Calculated properties

LuGa2Al4P7 (Imm2), at 0.5 GPa by r²SCAN => length of lattice vector a 3.906 angstrom, b lattice parameter 3.907 angstrom, unit cell dimension c 39.29 angstrom, crystallographic density Dx 3.540 g/cc, mean distance to the closest neighbouring atom 2.388 angstrom, minimum distance from Ga to its nearest neighbors 2.373 angstrom
V2Cr3 (I4/mmm), biaxially strained by -1% in the (001) plane by r²SCAN => length of lattice vector a 2.846 angstrom, unit cell dimension c 14.54 angstrom, crystallographic density Dx 7.271 g/cc, mean distance to the closest neighbouring atom 2.455 angstrom, minimum distance from V to its nearest neighbors 2.479 angstrom, largest V–ligand distance in the first coordination shell 2.894 angstrom
Nb2Co (I4/mcm) by r²SCAN => length of lattice vector a 6.075 angstrom, unit cell dimension c 4.997 angstrom, crystallographic density Dx 8.815 g/cc, mean distance to the closest neighbouring atom 2.568 angstrom
Ti2Ag (I4/mmm), -1.5% uniaxial strain along [001] by r²SCAN => length of lattice vector a 2.961 angstrom, unit cell dimension c 11.67 angstrom, crystallographic density Dx 6.612 g/cc, mean distance to the closest neighbouring atom 2.823 angstrom, minimum distance from Ti to its nearest neighbors 2.788 angstrom, largest Ti–ligand distance in the first coordination shell 2.961 angstrom; vs measured: unstrained Ti2Ag (MoSi2 type (C11b), I4/mmm): a = 2.95 Å
MoS3 (Pnma), biaxially strained by +2.4% in the (001) plane by r2SCAN+rVV10 => length of lattice vector a 15.28 angstrom, b lattice parameter 4.525 angstrom, unit cell dimension c 5.833 angstrom, crystallographic density Dx 3.164 g/cc, mean distance to the closest neighbouring atom 2.189 angstrom, minimum distance from S to its nearest neighbors 2.100 angstrom
BaFePtP2 (F222), uniaxial strain ε = -3% along [110] by GGA-PBEsol => length of lattice vector a 5.429 angstrom, b lattice parameter 5.395 angstrom, unit cell dimension c 12.63 angstrom, crystallographic density Dx 8.082 g/cc, mean distance to the closest neighbouring atom 2.503 angstrom, minimum distance from Ba to its nearest neighbors 3.281 angstrom
MgGe2 (R-3m) by GGA-PBEsol => length of lattice vector a 3.909 angstrom, unit cell dimension c 14.03 angstrom, crystallographic density Dx 4.551 g/cc, mean distance to the closest neighbouring atom 2.648 angstrom
C19H15NO6S4 (P-1) by rVV10 => length of lattice vector a 8.533 angstrom, b lattice parameter 9.041 angstrom, unit cell dimension c 14.03 angstrom, crystallographic density Dx 1.641 g/cc, mean distance to the closest neighbouring atom 1.246 angstrom, minimum distance from N to its nearest neighbors 1.407 angstrom; vs measured: a = 8.796, b = 9.291, c = 13.986 Å (single crystal, 300 K, single-crystal X-ray diffraction, on the paper's own axes)
Au6ZnGa (Cmmm) by r²SCAN => length of lattice vector a 5.966 angstrom, b lattice parameter 14.68 angstrom, unit cell dimension c 3.074 angstrom, crystallographic density Dx 16.25 g/cc, mean distance to the closest neighbouring atom 2.765 angstrom, minimum distance from Zn to its nearest neighbors 2.715 angstrom
C2I4 (P21/c), at 2 GPa by HSE06+D3 => length of lattice vector a 5.870 angstrom, b lattice parameter 8.558 angstrom, unit cell dimension c 8.086 angstrom, crystallographic density Dx 5.004 g/cc, mean distance to the closest neighbouring atom 1.832 angstrom, first-shell ⟨d⟩ at the I site 2.080 angstrom
Hf3Fe (Cmcm) by r²SCAN => length of lattice vector a 3.218 angstrom, b lattice parameter 10.82 angstrom, unit cell dimension c 8.754 angstrom, crystallographic density Dx 12.89 g/cc, mean distance to the closest neighbouring atom 2.554 angstrom, minimum distance from Hf to its nearest neighbors 2.541 angstrom
Au7Ag2In2 (C2/m) by r²SCAN (remark: doubtful) => length of lattice vector a 9.223 angstrom, unit cell dimension c 5.341 angstrom, largest Au–ligand distance in the first coordination shell 3.316 angstrom
HfTa2C (Cmmm), uniaxial strain ε = +3% along [100] by r²SCAN => length of lattice vector a 4.937 angstrom, b lattice parameter 8.595 angstrom, unit cell dimension c 3.076 angstrom, crystallographic density Dx 14.06 g/cc, mean distance to the closest neighbouring atom 2.218 angstrom, minimum distance from Ta to its nearest neighbors 2.134 angstrom
Fe6Pd5Ni (Immm) by r²SCAN => length of lattice vector a 3.768 angstrom, b lattice parameter 7.462 angstrom, unit cell dimension c 11.35 angstrom, crystallographic density Dx 9.637 g/cc, mean distance to the closest neighbouring atom 2.615 angstrom
TiSe5 (Cmcm), biaxially strained by +2.4% in the (010) plane by r2SCAN+D3(BJ) => length of lattice vector a 3.648 angstrom, b lattice parameter 13.29 angstrom, unit cell dimension c 12.42 angstrom, crystallographic density Dx 4.882 g/cc, mean distance to the closest neighbouring atom 2.499 angstrom, minimum distance from Ti to its nearest neighbors 2.627 angstrom
Pt3Ni3GeSi2 (I-4m2), at 6 GPa by r²SCAN => length of lattice vector a 3.761 angstrom, unit cell dimension c 17.73 angstrom, crystallographic density Dx 11.78 g/cc, mean distance to the closest neighbouring atom 2.360 angstrom
Mn6InGa3Al2 (Cm) by GGA-PBEsol => length of lattice vector a 7.716 angstrom, b lattice parameter 7.223 angstrom, unit cell dimension c 6.070 angstrom, crystallographic density Dx 7.324 g/cc, mean distance to the closest neighbouring atom 2.590 angstrom, β (conventional cell) 108.5 deg
ordered Hf0.25Zr0.75Se3 (Cm), uniaxial strain ε = +1.5% along [010] by HSE06+D3 => length of lattice vector a 10.76 angstrom, b lattice parameter 7.588 angstrom, unit cell dimension c 10.40 angstrom, crystallographic density Dx 5.979 g/cc, mean distance to the closest neighbouring atom 2.527 angstrom, minimum distance from Se to its nearest neighbors 2.330 angstrom
In2S3 (Cc), -3% uniaxial strain along [010] by HSE06 => length of lattice vector a 12.41 angstrom, b lattice parameter 6.798 angstrom, unit cell dimension c 7.466 angstrom, crystallographic density Dx 4.057 g/cc, mean distance to the closest neighbouring atom 2.452 angstrom, minimum distance from S to its nearest neighbors 2.438 angstrom; vs measured: unstrained In2S3 (β, I41/amd): density 4.61 g/cm³
TaV5Nb (P-1) by r²SCAN => length of lattice vector a 5.364 angstrom, b lattice parameter 6.855 angstrom, unit cell dimension c 6.913 angstrom, crystallographic density Dx 8.525 g/cc, mean distance to the closest neighbouring atom 2.554 angstrom, minimum distance from V to its nearest neighbors 2.503 angstrom
Ru2AgCu4 (R3m), biaxially strained by +1.5% in the (0001) plane by r²SCAN => length of lattice vector a 2.682 angstrom, unit cell dimension c 44.94 angstrom, crystallographic density Dx 10.04 g/cc, mean distance to the closest neighbouring atom 2.568 angstrom, minimum distance from Ru to its nearest neighbors 2.607 angstrom, largest Ru–ligand distance in the first coordination shell 2.886 angstrom
ordered Si0.5Sn0.5 (P63mc) by r²SCAN => length of lattice vector a 4.237 angstrom, unit cell dimension c 6.993 angstrom, crystallographic density Dx 4.484 g/cc, mean distance to the closest neighbouring atom 2.600 angstrom
C5H9NO3S (P1), at 1.5 GPa by r2SCAN+D3(BJ) => length of lattice vector a 4.850 angstrom, b lattice parameter 5.544 angstrom, unit cell dimension c 6.242 angstrom, crystallographic density Dx 1.709 g/cc, mean distance to the closest neighbouring atom 1.135 angstrom, largest O–ligand distance in the first coordination shell 1.251 angstrom; vs measured: C5H9NO3S (P1): a = 5.076, b = 5.858, c = 6.504 Å (250 K, X-ray diffraction, on the paper's own axes)
Al2NP (R3m) by r²SCAN => length of lattice vector a 3.458 angstrom, unit cell dimension c 17.36 angstrom, crystallographic density Dx 2.742 g/cc, mean distance to the closest neighbouring atom 2.025 angstrom, minimum distance from P to its nearest neighbors 2.244 angstrom, largest P–ligand distance in the first coordination shell 2.337 angstrom
CH5NO2 (Pc), at 2 GPa by HSE06+D3 => length of lattice vector a 3.521 angstrom, b lattice parameter 4.543 angstrom, unit cell dimension c 8.849 angstrom, crystallographic density Dx 1.480 g/cc, mean distance to the closest neighbouring atom 1.097 angstrom, minimum distance from C to its nearest neighbors 1.102 angstrom; vs measured: CH5NO2 (Pc): a = 3.775, b = 4.674, c = 9.095 Å (single crystal, 200 K, single-crystal X-ray diffraction, on the paper's own axes)
Pd7Al (I4/mmm) by r²SCAN => length of lattice vector a 3.888 angstrom, unit cell dimension c 15.60 angstrom, crystallographic density Dx 10.87 g/cc, mean distance to the closest neighbouring atom 2.718 angstrom, minimum distance from Pd to its nearest neighbors 2.707 angstrom, largest Pd–ligand distance in the first coordination shell 2.811 angstrom
MnCo3Pd (Imm2), biaxially strained by -1.2% in the (010) plane by GGA-PBEsol (remark: doubtful) => length of lattice vector a 2.497 angstrom, b lattice parameter 3.514 angstrom, unit cell dimension c 12.67 angstrom, crystallographic density Dx 10.10 g/cc, mean distance to the closest neighbouring atom 2.385 angstrom, minimum distance from Mn to its nearest neighbors 2.358 angstrom
ReSSe (R3m) by rev-vdW-DF2 => length of lattice vector a 3.154 angstrom, unit cell dimension c 19.53 angstrom, crystallographic density Dx 8.803 g/cc, mean distance to the closest neighbouring atom 2.448 angstrom
Mg3Pt2Ga4 (C2/m) by r²SCAN => length of lattice vector a 9.738 angstrom, b lattice parameter 4.325 angstrom, unit cell dimension c 8.201 angstrom, crystallographic density Dx 8.184 g/cc, mean distance to the closest neighbouring atom 2.602 angstrom, β (conventional cell) 119.4 deg
In3GaAsSb3 (R3m), -1.6% biaxial strain in the (10-10) plane by GGA-PBEsol => length of lattice vector a 4.491 angstrom, unit cell dimension c 43.11 angstrom, crystallographic density Dx 5.738 g/cc, mean distance to the closest neighbouring atom 2.669 angstrom, minimum distance from As to its nearest neighbors 2.613 angstrom, largest As–ligand distance in the first coordination shell 2.695 angstrom
MoAs2 (C2/m), biaxially strained by +3.6% in the (001) plane by r²SCAN => length of lattice vector a 9.398 angstrom, b lattice parameter 3.446 angstrom, unit cell dimension c 7.650 angstrom, crystallographic density Dx 7.637 g/cc, mean distance to the closest neighbouring atom 2.603 angstrom, minimum distance from As to its nearest neighbors 2.537 angstrom; vs measured: MoAs2 (monoclinic, C2/m): a = 9.064, c = 7.718 Å (single crystal, X-ray diffraction, on the paper's own axes)
In2Ga3As2Bi3 (Imm2), biaxially strained by +1.5% in the (001) plane by r²SCAN => length of lattice vector a 4.470 angstrom, b lattice parameter 4.481 angstrom, unit cell dimension c 30.91 angstrom, crystallographic density Dx 6.522 g/cc, mean distance to the closest neighbouring atom 2.682 angstrom, minimum distance from In to its nearest neighbors 2.683 angstrom